## CaAg2TeSe4 in Imma, (110) surface, 8.5 Å film
PBEsol results
E_vac − EF: 4.62 eV

## CdHgS2 in R3m, (11-20) surface, 6.2 Å film
r2SCAN results
computed E_gap: 1.61 eV

## orthorhombic Cu₂Ti in Cmcm
PBEsol results
ΔHf: -0.13 eV/atom

## monoclinic AgBS₂(001) in C2/c, thickness t = 11.6 Å
r2SCAN results
mean nearest-neighbour distance: 1.997 Å
z_max − z_min of the slab's atomic positions: 10.69 Å
minimum atomic pair distance r_min: 1.736 Å

## tetragonal PV₃ in I4̄
PBEsol results
average volume per atom: 12.5 Å^3/atom

## rhombohedral KTe₂Y in R3̄m, iodine substituting for tellurium, 1 of 14 replaced
r2SCAN results
computed largest spacing between adjacent energy levels near the Fermi level: 1.788 eV
computed highest occupied to lowest unoccupied eigenvalue gap: 0.000 eV

## monoclinic ordered Sc₀.₅Al₀.₅N in Cm, neutral nitrogen vacancy defect (site 1 of 6), supercell of 36 atoms
SCAN results
computed largest spacing between adjacent energy levels near the Fermi level: 0.458 eV
computed highest occupied to lowest unoccupied eigenvalue gap: 0.000 eV

## YAuSi in P-62m
r2SCAN results
average volume per atom: 19.6 Å^3/atom
observed: YAuSi (P63mc): volume 20.03 Å³/atom (diffraction)

## ZnBr2 in I-42d, (110) surface, 10.2 Å film
PBEsol results
conduction band minimum below the vacuum level: 3.95 eV

## cubic C₃Sc₄ in I4̄3d, arsenic substituting for carbon, 1 of 12 replaced
HSE06 results
computed largest spacing between adjacent energy levels near the Fermi level: 0.791 eV
computed highest occupied to lowest unoccupied eigenvalue gap: 0.000 eV

## orthorhombic Ag₂SSnTe₂(100) in Cmc2₁, thickness t = 13.2 Å
r2SCAN results
surface energy γ: 0.12 J m-2

## trigonal Ag₅Cu₄(101̄0) in P31m, thickness t = 16.5 Å
LDA results
near-Fermi-level density of states (DOS, window half-width ≈ 0.2 eV): 0.286 states/eV per atom

## CdI2 in P-3m1, sheet, 4 layers
r2SCAN+D3(BJ) results
cleaving energy: 0.21 J m-2

## PbCuF4 in C2/m, (010) surface, 11.5 Å film
r2SCAN results
largest single-site spin moment (m_max): 0.756 μB

## monoclinic P₃S₄Sc₈ in C2/m
HSEsol results
near-Fermi-level density of states (DOS, window half-width ≈ 0.4 eV): 0.319 states/eV per atom

## tetragonal C₄HgN₄Rb₂ in I4₁/amd, neutral interstitial oxygen, supercell of 44 atoms
DD-r2SCANH results
remark: doubtful
computed largest spacing between adjacent energy levels near the Fermi level: 7.628 eV